{"formula": "SiH3F", "sg": "P21/c", "xc": "r2SCAN+rVV10 shifted to the HSE06 gap", "refractive index at long wavelengths": 1.48, "electronic permittivity": 2.20, "refractive index at 589 nm": 1.50, "birefringence at long wavelengths": 0.035, "birefringence at 589 nm": 0.039, "Abbe number": 51}
{"formula": "osarsite (OsAsS)", "xc": "r²SCAN", "quadrupole coupling size (S) [MHz]": 6.07, "highest NQR line (S) [MHz]": 3.09}
{"formula": "C7H7NO6Zn", "sg": "C2/c", "xc": "r2SCAN+rVV10", "nearest neighbours (H–O) [Å]": 0.98, "nearest neighbours (H–C) [Å]": 1.08, "nearest neighbours (C–O) [Å]": 1.25, "nearest neighbours (N–C) [Å]": 1.34, "nearest neighbours (C–C) [Å]": 1.39, "nearest neighbours (Zn–O) [Å]": 2.03}
{"formula": "YTlGeBr6", "sg": "P312", "xc": "r2SCAN+rVV10", "electron density of states mass [m_e]": 4.3, "effective density of conduction states at 300 K [per cm³]": 2.2e+20, "distance to the next conduction band [eV]": 0.08, "hole mass [m_e]": 1.6, "hole density of states mass [m_e]": 1.6, "effective density of valence states at 300 K [per cm³]": 5e+19}
{"formula": "Ni3Hf", "sg": "P63/mmc", "xc": "r²SCAN", "states at Fermi level with spin-orbit coupling [per eV per atom]": 0.26, "cohesive energy with spin-orbit coupling [eV/atom]": 5.42}
{"formula": "InNiSm", "sg": "P-62m", "xc": "r²SCAN", "reflectance (450 nm) [%]": 53, "reflectance (550 nm) [%]": 58, "reflectance (633 nm) [%]": 54, "reflectance (650 nm) [%]": 53}
{"formula": "InTa4C2As", "sg": "P-6m2", "xc": "r²SCAN", "electrons per atom (filled shells, Ta 5d)": 4.0, "band centre from the Fermi level (filled shells, Ta 5d) [eV]": -3.81, "electrons per atom (filled shells, In 5s)": 1.1, "band centre from the Fermi level (filled shells, In 5s) [eV]": -6.30, "electrons per atom (filled shells, In 5p)": 2.2, "band centre from the Fermi level (filled shells, In 5p) [eV]": -3.58}
{"formula": "DyNiSb", "sg": "F-43m", "experiment": "volume 20.92 Å³/atom (diffraction)", "xc": "r²SCAN", "volume [Å³/atom]": 21}
{"formula": "Cu5Ca4O10", "sg": "Cmme", "xc": "r²SCAN", "mean Bader basin volume (Ca) [Å³]": 11.5, "mean Bader basin volume (Cu) [Å³]": 10.8, "mean Bader basin volume (O) [Å³]": 13.2}
{"formula": "Pd2CoFe", "sg": "P4/mmm", "xc": "r²SCAN", "elastic constant (C11) [GPa]": 214, "elastic constant (C12) [GPa]": 175, "elastic constant (C13) [GPa]": 143, "elastic constant (C33) [GPa]": 278, "elastic constant (C44) [GPa]": 103, "elastic constant (C66) [GPa]": 138}
{"formula": "Pt6Rh2V", "sg": "C2/m", "xc": "r²SCAN", "field gradient Vzz (V) [×10²¹ V/m²]": -0.25, "field gradient's asymmetry (V)": 0.77, "quadrupole coupling size (V) [MHz]": 0.315, "highest NQR line (V) [MHz]": 0.063, "field gradient Vzz (Rh) [×10²¹ V/m²]": -1.67, "field gradient's asymmetry (Rh)": 0.67}
{"formula": "TaTi2La3O11", "sg": "Pmc21", "xc": "r2SCAN shifted to the HSE06 gap", "refractive index at 589 nm (along a)": 2.21, "refractive index at 589 nm (along b)": 2.18, "refractive index at 589 nm (along c)": 2.20}
{"formula": "Ta2CrSe4", "sg": "C2/m", "xc": "r²SCAN", "bulk modulus [GPa]": 83}
{"formula": "Al4Au2Ca3", "sg": "C2/m", "xc": "r²SCAN", "width of hyperbolic range [eV]": 0.00, "mean interband ε2 from 800 to 2500 nm": 33}
{"formula": "LaPO4", "sg": "I41/a", "experiment": "LaPO4 (P21/c): formation enthalpy -1994 kJ/mol (powder, 298 K, oxide melt solution calorimetry)", "xc": "r²SCAN", "energy of formation [eV/atom]": -3.2}
{"formula": "Mg3Ir8B6", "sg": "Fmmm", "xc": "r²SCAN", "mean Bader charge (Mg) [e]": 1.68, "mean Bader charge (Ir) [e]": -0.74, "mean Bader charge (B) [e]": 0.15}